Crystal; Symmetry; System; observed; Functional; Remark; Result
NiAgIn4; P4/mmm; neutral Ag-site vacancy, 24-atom cell; -; r²SCAN+rVV10; -; density of states within about 0.4 eV of the Fermi energy 0.419 states/eV per atom
V2In; I4/mmm; (100) surface, 7.9 Å film; -; DFT-HSE06; -; density of states within about 0.2 eV of the Fermi energy 0.619 states/eV per atom
monoclinic FeAsO4; -; -; volume 12.36 Å³/atom (diffraction); DFT-r2SCAN; not the ground state; volume 12.5 A^3/atom
Y8Ge3TeSe4; R-3m; neutral Ge interstitial, 32-atom cell; -; DFT-r2SCAN; -; density of states within about 0.4 eV of the Fermi energy 0.283 states/eV per atom
YAuO2; P63/mmc; La substitutional on Y, 1 in 8; -; PET-MAD-S 1.6 (machine-learned potential); -; ΔE_sub 0.60 eV
CuF3; P6322; Ag substitutional on Cu, 1 in 6; -; DFT-HSE06; -; computed occupied-unoccupied gap 0.000 eV
La3Al4Si6; P-3m1; neutral Al-site vacancy (site 1 of 2), 52-atom cell, from the pure elements; -; rev-vdW-DF2; doubtful: it includes the strain energy of another functional's geometry; defect formation energy 1.23 eV
TaWS4; Pmmn; Nb substitutional on Ta, 1 in 4; -; r²SCAN+D3(BJ); -; "length of lattice vector a 3.251 Å; cell length b 12.23 Å; lattice parameter c 5.641 Å; avg. dopant–NN distance (6 neighbors) 2.455 Å; per-atom volume change ΔV/V_0 0.025 %"
ScPtSn; P63mc; (11-20) surface, 9.0 Å film; -; DFT-HSE06; -; E_vac − E_F 4.39 eV
CoCuAl; P21/m; (100) slab, 7.7 Å film; -; DFT-HSE06; -; E_vac − E_F 4.49 eV
Pt6Ag5; C2/m; -; -; DFT-HSE06; -; density of states within about 0.4 eV of the Fermi energy 0.454 states/eV per atom
MoSi5C6; P3m1; neutral Si-site vacancy (site 4 of 5), 48-atom cell, from the pure elements; -; BLYP; doubtful: it includes the strain energy of another functional's geometry; defect formation energy 5.73 eV